Simulation summary

Crystal, Space group, System, expt., Method, Cell volume per atom [Å³ per atom]
YSc2AlN4 (yttrium scandium aluminum nitride), Pmmm, -, -, r2SCAN+SOC, 11.5
AgCuHgSnSe4, I-4, -, -, BEEF-vdW, 28.2
Ca-Ag-Ga compound CaAg5Ga, I-4m2, -, -, DFT (PBEsol), 18.5
InGa3P2As2, Pm, -, -, HSE06 hybrid DFT, 22.9
Mo6AlGe (molybdenum aluminum germanide), Pm-3, -, -, r2SCAN meta-GGA, 15.1
fluorite-type AuIn2, -, under biaxial strain of +1% in the (110) plane, unstrained AuIn2 (Fm-3m): volume 22.91 Å³/atom (diffraction), HSE06 hybrid DFT, 24.0
Cd2SiS4, I-42m, -, -, r2SCAN meta-GGA, 24.8
Hg3SSe2, P3m1, uniaxially strained by -0.8% along [11-20], -, DFT-LDA, 27.0
sodium dihydrogen phosphide, Imm2, -, -, HSE06 hybrid DFT, 15.7
1T-niobium diselenide, P-3m1, uniaxially strained by -0.75% along [1-100], unstrained NbSe2 (P-6m2): volume 21.56 Å³/atom (diffraction), optPBE-vdW, 22.9
HfRu2Si2 (hafnium ruthenium silicide), I4/mmm, -, -, TM, 15.2
AlSiCN, P3m1, -3% biaxial strain in the (11-20) plane, -, r2SCAN meta-GGA, 9.9
Mg-Hf-Cu-Zn compound MgHfCuZn, F-43m, -, -, SevenNet-l3i5 (machine-learned potential), 16.7
Ag2BC2, I4/mmm, -, -, optB86b-vdW, 12.5
Bi3AsTe6, R3m, -, -, MACE-MPA-0+D3(BJ) (machine-learned potential), 31.9
orthorhombic VIr, -, uniaxially strained by -1.5% along [100], unstrained VIr (Cmmm): volume 13.67 Å³/atom (diffraction), DFT (PBEsol), 13.3